Simulation summary

| compound | space group | system | method | remark | result | lab value |
|---|---|---|---|---|---|---|
| SrO | Pm-3m | at 10 GPa | PBEsol+D3 | - | calculated VBM–CBM gap 2.52 eV | SrO (Fm-3m) at ambient pressure: band gap 6.0 eV |
| C₄Hf₅N | Immm | - | DFT-HSE06 | - | mean atomic volume 12.3 A^3/atom | - |
| TeZn | I4/m | - | DFT-HSE06 | - | density ρ 4.634 g/cm3; average nearest-neighbor distance ⟨d_NN⟩ 2.625 Å; lattice constant a 11.30 Å; unit-cell edge length c 4.335 Å; mean bond length between the Te site and its 4 nearest neighbours 2.679 Å | TeZn (F-43m): density 5.636 g/cm³ (300 K) |
| Be₂CuScTe₄ | C2 | - | DFT-HSE06 | - | calculated VBM–CBM gap 2.37 eV | - |
| Li₂MgSi | F4̄3m | - | PBEsol0 | - | mean atomic volume 15.7 A^3/atom | - |
| Ag₂STe₂ | C2/m | [010] axis strained uniaxially by -3% | DFT-r2SCAN | - | maximum first-shell S–neighbour separation r_max 2.673 Å; mean strain normal to the load axis 1.164 % | - |
| Pt₅Ta₄ | I4/mmm | - | DFT-HSE06 | - | calculated VBM–CBM gap 0.00 eV | - |
| Mg2Cd3Se3Te2 | R3m | -4.5% biaxial strain in the (10-10) plane, other dimensions held | DFT-HSE06 | - | calculated VBM–CBM gap 1.22 eV | - |
| rocksaline MgMoN₂ | - | - | DFT-r2SCAN | - | average electron effective mass 0.61 m0 | - |
| Cu₂Te₄TiZn | Aem2 | - | DFT-r2SCAN | - | density ρ 5.648 g/cm3; average nearest-neighbor distance ⟨d_NN⟩ 2.573 Å; lattice constant a 8.520 Å; lattice constant b 8.500 Å; unit-cell edge length c 12.19 Å; mean bond length between the Ti site and its 4 nearest neighbours 2.659 Å | - |
| B₃CCo₂Gd₂ | P1 | at 3 GPa | DFT-HSE06 | - | net spin moment 2.06 μB per atom | - |
| PdV₅ | P4/mmm | - | DFT-r2SCAN | - | mean atomic volume 13.6 A^3/atom | - |
| Ni7Hg | Fm-3m | - | TM | - | formation enthalpy 0.15 eV per atom | - |
| C₄H₃BrN₂ | P2₁/c | at 6 GPa | r2SCAN+D3(BJ) | - | lattice constant a 5.837 Å; lattice constant b 11.55 Å; unit-cell edge length c 6.220 Å; density ρ 2.743 g/cm3; average nearest-neighbor distance ⟨d_NN⟩ 1.238 Å; d_min(N–first shell) 1.325 Å | C4H3BrN2 (P21/c): a = 6.137 Å (single crystal, 193 K, single-crystal X-ray diffraction, on the paper's own axes) |
| Al₂LaLuO₆ | P4/mmm | - | DFT-r2SCAN | - | average electron effective mass 0.51 m0 | - |
| Au7AgPdSn3 | Imm2 | - | optPBE-vdW | - | calculated VBM–CBM gap 0.00 eV | - |
| α-Na₂O₄U | - | - | DFT-PBEsol | - | hole conductivity effective mass (directional harmonic mean) 3.440 m0 | - |
| MgPbSe₂ | Pmmn | - | r2SCAN+rVV10 | - | lattice constant a 4.331 Å; lattice constant b 4.495 Å; unit-cell edge length c 11.85 Å; density ρ 5.608 g/cm3; average nearest-neighbor distance ⟨d_NN⟩ 2.679 Å; d_min(Mg–first shell) 2.566 Å | - |
| Sn2VReS8 | Imm2 | - | rVV10 | - | mean atomic volume 20.4 A^3/atom | - |
| ordered Zr₀.₇₅Ti₀.₂₅O₂ | P4̄3m | biaxially strained by -1.2% in the (001) plane | DFT-HSE06 | doubtful | hole conductivity effective mass (directional harmonic mean) 2.439 m0 | - |
| MnPt6In | P4/mmm | +1.8% shear strain between [110] and [001] | DFT-r2SCAN | - | net spin moment 0.57 μB per atom | - |
| BaCuTe₃Y | Cmcm | - | vdW-DF3-opt1 | - | calculated minimum vertical band gap 0.776 eV | - |
| Ga₃Nb₂Ti | Cmmm | at the lattice parameters of TiV₂Ga₃ | DFT-HSE06 | - | Debye temperature (elastic) 465.2 K | - |
| C₆H₆N₄O₂ | P1̄ | at 4 GPa | rVV10 | - | calculated minimum vertical band gap 2.268 eV | - |
| HfZrN2 | R-3m | - | vdW-DF2 | doubtful: it includes the strain energy of another functional's geometry | formation enthalpy -1.85 eV per atom | - |
| C₂GaTa₄Zn | P6̄m2 | - | vdW-DF | - | density of electronic states g(E) within roughly 0.2 eV on either side of the Fermi level 0.358 states/eV per atom | - |
| MgMnSe2 | P-4m2 | +2% biaxial strain in the (001) plane | HSE12 | - | calculated VBM–CBM gap 2.82 eV | - |
| Hf2CoNiSi2Ge2 | Pm | Pm order with 50% unlike pairs | optPBE-vdW | doubtful: it includes the strain energy of another functional's geometry | total energy minus that of the Pm configuration in which 75% of pairs are unlike 3.739 meV/atom | - |
| NV₄ | Pm3̄m | at the lattice parameters of Mn₄N | DFT-HSE06 | - | calculated VBM–CBM gap 0.00 eV | - |
| B₄MgMn₂W | Pmmm | - | HISS | - | calculated VBM–CBM gap 0.00 eV | - |
| AgLi₅S₄ | C2/m | - | r2SCANh | - | calculated VBM–CBM gap 0.81 eV | - |
| K2SrTa2O7 | I4/mmm | -2% uniaxial strain along [110] | DD-RSH-CAM | - | calculated VBM–CBM gap 5.18 eV | K2SrTa2O7 (I4/mmm): optical gap 3.8 eV (roughly, at an unstated temperature, by diffuse reflectance, on a powder) |